The (001) surface of GeSiO4 (P21) (7.1 Å film) was studied in SevenNet-0 (machine-learned potential), where its surface energy σ equals 1.4 J/m^2.

ordered Sn0.5Si0.5O2 (Cmmm) was studied in HSE06@PBE, where its calculated band gap equals 4.0 eV.

Within PBEsol, AgAl3 (C2/m) is found to have a lattice parameter along the a axis of 18.51 angstrom, a b-axis length of 2.923 angstrom, a c-axis lattice parameter of 4.837 angstrom, a mass density of 4.826 g/cm3, an avg. NN distance r_NN of 2.747 angstrom and a lattice parameter β (conventional cell) of 96.69 °.

Within PBE, Na8MgIn3Pb4 (P-6m2) (remark: doubtful: the cell and its end members may not have kept one structure) is found to have an E_mix (ref. Na2MgPb and Na2InPb, both P63/mmc) of -3.977 meV/atom.

The (10-10) surface of 4H-ZnS (t_film = 6.7 Å) was studied in PBE, where its avg. NN distance r_NN equals 2.259 angstrom, its extent of the slab's atomic coordinates along the surface normal equals 6.061 angstrom and its minimum interatomic distance equals 2.207 angstrom.

A P atom occupying a C lattice site in Si7C (P-43m) (sublattice concentration 1/4) was studied in GFN1-xTB (tight binding), where its density of electronic states g(E) within roughly 0.4 eV on either side of the Fermi level equals 0.146 states/eV per atom.

A (010) film of FeSb2 (approximately 10 Å thick) was studied in revPBE, where its calculated band gap equals 0.0 eV.

Within PBE+D3(BJ), beta-GaSe (P6_3/mmc) is found to have a volume of 25 Å3/atom. Measurements on it find a volume of 24.24 Å³/atom (diffraction).

ordered In0.75Ga0.25Sb (P-43m) was studied in PBEsol, where its K_0 equals 45 GPa.

Within SCAN, a Hf atom occupying a Zr lattice site in ZrTa2C3 (P-3m1) (sublattice concentration 1/4) (remark: doubtful: it includes the strain energy of another functional's geometry) is found to have an energy of substitution of -0.1 eV.

Within PET-OMat-S (machine-learned potential), Sn substituting for Si in Si4GeC3 (P-43m) (1 in 16) is found to have an energy of substitution of 1.6 eV.

The (010) surface of ScGaAlN3 (Imm2) (t_film = 8.7 Å) was studied in RPBE, where its ionisation energy equals 4.3 eV.

AlGaP2 (P-4m2) was studied in HSEsol (remark: doubtful: it includes the strain energy of another functional's geometry), where its E_mix (ref. GaP and AlP, both F-43m) equals 3.303 meV/atom.

Ca3MgF8 (Pm-3m) was studied in r2SCAN, where its volume equals 13 Å3/atom.

The (001) surface of orthorhombic Bi2Se3 (Pnma) (t_film = 11.4 Å) was studied in MACE-MPA-0 (machine-learned potential), where its surface energy σ equals 0.2 J/m^2.

The (11-20) surface of AlN (t_film = 6.3 Å) was studied in PBEsol (remark: doubtful: it includes the strain energy of another functional's geometry), where its surface energy σ equals 2.4 J/m^2.

A Ni atom occupying a Co lattice site in fluorite-type CoSi2 (Fm-3m) (sublattice concentration 1/8) was studied in LDA, where its energy of substitution equals 0.1 eV.

The (110) surface of FeCo2Pt3 (P4/mmm) (3.8 Å film) was studied in PBEsol, where its magnetic moment equals 1.4 μ_B/atom.

A neutral H interstitial in CaI2 (Pnnm) (24-atom cell) was studied in r2SCAN (remark: doubtful), where its highest spin magnetic moment among all atomic sites equals 0.493 Bohr magnetons.

The (0001) surface of corundum-type In2O3 (t_film = 4.9 Å) was studied in LAK (remark: doubtful: it includes the strain energy of another functional's geometry), where its surface energy σ equals 1.5 J/m^2.

A sheet of HfSn2SSe5 (Cm) (2 layers) was studied in rev-vdW-DF2, where its calculated band gap equals 0.2 eV.

Within PBEsol, the (11-20) surface of InAlSb2 (P3m1) (6.7 Å film) is found to have an avg. NN distance r_NN of 2.702 angstrom, an extent of the slab's atomic coordinates along the surface normal of 5.125 angstrom and a minimum interatomic distance of 2.645 angstrom.

Li2TeO4 (Cmcm) was studied in r2SCAN, where its formation enthalpy equals -1.6 eV per atom.

A W atom occupying a Zr lattice site in Zr3O (P6_322) (sublattice concentration 1/18) was studied in PBEsol, where its energy of substitution equals 1.9 eV.

A sheet of PbIBr was studied in PBE, where its highest Γ-point phonon frequency of the simulation cell equals 126.5 cm⁻¹.

InBP2 (P3m1) was studied in MACE-MPA-0 (machine-learned potential), where its polycrystalline shear modulus in the Voigt-Reuss-Hill approximation equals 23.44 GPa, its polycrystalline Young's modulus (Hill) equals 63.29 GPa, its elastic constant C11 equals 84.00 GPa, its elastic constant C12 equals 40.84 GPa, its elastic constant C13 equals 69.58 GPa and its elastic constant C33 equals 181.8 GPa.

Within PBE, the (010) surface of Ti2HfCN2 (Immm) (t_film = 6.7 Å) is found to have a work function Φ of 3.0 eV.

Within PBE, the (11-20) surface of SrCeO3 (P3m1) (t_film = 5.8 Å) is found to have a calculated minimum vertical band gap of 1.894 eV.

Within r2SCAN, Pt2ZnCoO4 (P2/m) (remark: doubtful) is found to have a density of electronic states g(E) within roughly 0.4 eV on either side of the Fermi level of 0.461 states/eV per atom.

Within GFN1-xTB (tight binding), ordered Si0.125Ge0.875 (P-43m) is found to have a transverse acoustic velocity v_T in polycrystalline form of 2.727 km/s and an elastic Debye temperature θ_D of 313.6 K.

Li2SnF6 (P-31m) was studied in RPBE, where its calculated band gap equals 4.4 eV.

The (010) surface of TiSi (Cmmm) (t_film = 8.3 Å) was studied in PBEsol, where its surface energy σ equals 1.4 J/m^2.